DFT results

Sr2PbSnO6 in I4/m / DFT-PBE / theoretical smallest direct gap 0.722 eV
orthorhombic LaLuO3, under 4 GPa / rSCAN / theoretical smallest direct gap 4.731 eV; vs experiment: LaLuO3 (Pnma): optical gap 5.6 eV (at an unstated temperature, on a single crystal)
MgCdZnS3 in P3m1 / HSE03 / theoretical smallest direct gap 2.195 eV
rock salt AlN, (111) plane strained biaxially by +2% / GW (G0W0 from PBE) / theoretical smallest direct gap 6.356 eV; vs experiment: AlN (F-43m): smallest direct gap 5.93 eV (film, spectroscopic ellipsometry)
GaAlAsP in Pm, -4.5% strain applied along the [010] axis / DFT-PBEsol / theoretical smallest direct gap 0.932 eV
Zn3SeTe2 in P3m1, (0001) biaxial strain, ε∥ = +2%, ε⊥ = 0 / DFT-PBEsol / theoretical smallest direct gap 0.604 eV
2H-SiC in P63mc, +2% biaxial strain in the (11-20) plane / GW (G0W0 from PBE) / theoretical smallest direct gap 4.869 eV; vs experiment: unstrained SiC (cubic, F-43m): smallest direct gap 6.0 eV (300 K)
SrPbTi2O6 in P4/mmm / DFT-HSE06 / theoretical smallest direct gap 3.394 eV
Pb2ZrTiO6 in P4mm / DFT-HSE06 / theoretical smallest direct gap 4.024 eV
TiSiO4 in P-421m / GW (G0W0 from PBE) / theoretical smallest direct gap 3.372 eV
MgScSe2I in I-4m2, under 6 GPa / GW (G0W0 from PBE) / theoretical smallest direct gap 3.154 eV
wurtzite LiBr / DFT-PBE / theoretical smallest direct gap 4.920 eV; vs experiment: LiBr (NaCl structure, Fm-3m): band gap 7.95 eV
Li5ScN2Te in P4/mmm, on the lattice of Li5GaN2Te / DFT-HSE06 / theoretical smallest direct gap 1.229 eV
chalcopyrite MgSiP2, +0.8% strain applied along the [001] axis / DFT-PBE / theoretical smallest direct gap 1.425 eV; vs experiment: unstrained MgSiP2 (chalcopyrite, I-42d): band gap 2.03 eV (298 K, pseudodirect, E perpendicular to c, photoconductivity)
AlTaO4 in P-4m2, under 12 GPa / GW (G0W0 from PBE) / theoretical smallest direct gap 4.774 eV
Li2TaNbO6 in R3, (0001) plane strained biaxially by -1.5% / WC / theoretical smallest direct gap 3.447 eV
Co3InPbS2 in R-3m, -4.5% biaxial strain in the (0001) plane, other dimensions held / DFT-PBEsol (remark: doubtful: the gap is so narrow that the bands may be crossed or inverted) / theoretical smallest direct gap 0.392 eV
1T-HfS2 in P-3m1, (0001) plane strained biaxially by -1.2% / GW (G0W0 from PBE) / theoretical smallest direct gap 2.782 eV
hexagonal BN, under 2 GPa / DFT (LDA) / theoretical smallest direct gap 3.236 eV; vs experiment: BN (hexagonal (layered), P63/mmc): smallest direct gap 6.42 eV (film, 300 K, photocurrent excitation spectroscopy)
Sn2GeSiO8 in P2/m, (001) plane strained biaxially by +4.5% / HSE06@PBE / theoretical smallest direct gap 2.683 eV
ordered Al0.5In0.5N in R-3m, +1.5% strain applied along the [0001] axis / GW (G0W0 from PBEsol) / theoretical smallest direct gap 3.377 eV; vs experiment: Al0.5In0.5N (alloy, wurtzite, P63mc): optical gap 2.56 eV (film, sputtered on sapphire, degenerate n-type 10^20-10^21 cm-3, Burstein-Moss shifted)
Ga2AlN3 in Cm, -1.5% uniaxial strain along [100] / HSE06@PBE / theoretical smallest direct gap 3.914 eV; vs experiment: Ga2AlN3 (alloy, P63mc): band gap 4.09 eV (film, photoluminescence peak)
In2Ga5N7 in I-4m2, +0.8% biaxial strain in the (001) plane / DFT-PBEsol / theoretical smallest direct gap 0.732 eV
ordered W0.75Mo0.25O3 in Pmm2 / HSE06@PBE / theoretical smallest direct gap 2.009 eV
CdZnS2 in P3m1, +3% biaxial strain in the (0001) plane / PBE+U / theoretical smallest direct gap 1.515 eV
ZnO in P42/mnm, +1% strain applied along the [001] axis / HSE06@PBE / theoretical smallest direct gap 2.505 eV; vs experiment: unstrained ZnO (P63mc): band gap 3.4 eV (0 K)
Ge2PBr, two-dimensional (2D) nanosheet, biaxial in-plane strain ε = +1% / HSE03 / theoretical smallest direct gap 1.584 eV
ordered Sn0.5Si0.5C in R3m / HSE06@PBE / theoretical smallest direct gap 3.051 eV
CsHgSbSe3 in Cmc21, (100) plane strained biaxially by +1% / PBE0@PBE / theoretical smallest direct gap 2.415 eV; vs experiment: unstrained CsHgSbSe3 (Cmcm): band gap 1.6 eV (powder, diffuse reflectance)
Be3CdO4 in Pm, lattice parameters set to Be3ZnO4 values / rSCAN / theoretical smallest direct gap 3.078 eV
Ba2BiTaO6 in I4/m / DFT-PBEsol / theoretical smallest direct gap 2.701 eV; vs experiment: Ba2BiTaO6 (R-3): band gap 3.2 eV (film, 40 nm, optical absorption)
ordered Hf0.5Ti0.5O2 in I-4m2 / PBE+U / theoretical smallest direct gap 2.888 eV